How well do first-principles methods describe MnSO3·3H2O (P212121)?

Volume. Calculations give 9.07 Å³/atom with r2SCAN+U+rVV10. Experiment gives 9.38 Å³/atom (295 K, diffraction).